Simulation summary

| crystal | symmetry | system | theory | remark | result | experiment |
|---|---|---|---|---|---|---|
| Hf4AuSnN2 | P-6m2 | - | PBEsol | - | stiffness matrix element C33 299.7 GPa; stiffness matrix element C44 100.2 GPa; Poisson's ratio (Voigt–Reuss–Hill average) 0.286; longitudinal wave velocity of the polycrystalline aggregate 4.632 km/s; vt (polycrystal) 2.536 km/s; Debye temperature ΘD from the average sound velocity 334.8 K | - |
| CaYNi2As2 | P63/mmc | substitutional zinc on the nickel site, 1 in 12 | MACE-MPA-0 (machine-learned potential) | - | energy of substitution 0.40 eV | - |
| ZnAlAsS | R3m | (11-20) surface, 9.8 Å film | r2SCAN+rVV10 | doubtful: it includes the strain energy of another functional's geometry | surface energy per unit area 0.78 J m⁻² | - |
| Ga2SSe2 | Cm | (010) surface, 9.4 Å film | PBEsol | - | calculated minimum direct band gap 1.626 eV | - |
| Cd4HgTe5 | Cm | neutral tellurium vacancy (site 4 of 5), 30-atom cell | HSE06 | - | calculated maximum gap around the Fermi energy 1.638 eV; calculated electronic gap between occupied and empty levels 1.638 eV | undoped Cd4HgTe5 (alloy, F-43m): band gap 1.05 eV (300 K, optical transmission) |
| Ti5C4O | Immm | (010) surface, 8.5 Å film | r²SCAN | - | surface energy per unit area 1.61 J m⁻² | - |
| InGa3ScAlN6 | R3 | - | LAK | doubtful: it includes the strain energy of another functional's geometry | E_f -0.90 eV per atom | - |
| Cs2SnBr4I2 | I4/mmm | (100) surface, 11.9 Å film | r2SCAN+rVV10 | - | valence band maximum below the vacuum level 6.55 eV | - |
| Sn3Si11C2 | P3m1 | - | PBEsol | - | DOS within ~0.4 eV of EF 0.162 states/eV per atom | - |
| Fe3O4 | Amm2 | Zr substituting for Fe (site 1 of 2), 1 in 18 | HSE06 | doubtful: it includes the strain energy of another functional's geometry | energy of substitution -6.25 eV | - |
| LaOH | R-3m | neutral lithium interstitial, 24-atom cell, from the pure elements | HSE06 | doubtful: it includes the strain energy of another functional's geometry | E_form 0.98 eV | - |
| RuCo2CuAl4 | R-3m | neutral cobalt vacancy, 32-atom cell, from the pure elements | optB86b-vdW | doubtful: it includes the strain energy of another functional's geometry | E_form 0.93 eV | - |
| In2Ga4Te3S3 | Cm | sheet, 2 layers | r2SCAN+D3(BJ)-ATM | - | calculated energy band gap 1.31 eV | - |
| HfZrTi2Pd2 | I4/mmm | - | r²SCAN | - | volume per atom 17.8 Å^3/atom | - |
| Cd3HgS2Se2 | R3m | (11-20) surface, 8.4 Å film | HSE06 | - | valence band maximum below the vacuum level 6.29 eV | - |
| RhPtPd4 | C2/m | - | TM | - | DOS within ~0.4 eV of EF 1.811 states/eV per atom | - |
| Zr2Pt2AlBi | I-42d | - | r²SCAN | - | volume per atom 21.5 Å^3/atom | - |
| BaAgZn2 | R-3m | neutral boron interstitial, 32-atom cell | r2SCAN+SOC | - | DOS within ~0.4 eV of EF 0.548 states/eV per atom | - |
| BaPtBi3 | Pmn21 | (010) surface, 13.1 Å film | HSE06 | - | DOS within ~0.2 eV of EF 0.381 states/eV per atom | - |
| Ta8Nb | I4/mmm | - | MACE-MPA-0 (machine-learned potential) | - | bulk modulus K 196 GPa | - |
| InGaAl5P7 | R3m | neutral aluminum vacancy (site 4 of 5), 42-atom cell, from the pure elements | r²SCAN | doubtful: it includes the strain energy of another functional's geometry | E_form 5.54 eV | - |
| La2LuScO6 | P3m1 | (11-20) surface, 7.4 Å film | r²SCAN | - | surface energy per unit area 0.94 J m⁻² | - |
| Fr5AuBr4 | I4/mmm | (100) surface, 7.8 Å film | r²SCAN | - | surface energy per unit area 0.19 J m⁻² | - |
| Hf2Ta6Si3Ge | C2 | - | r²SCAN | - | E_f -0.58 eV per atom | - |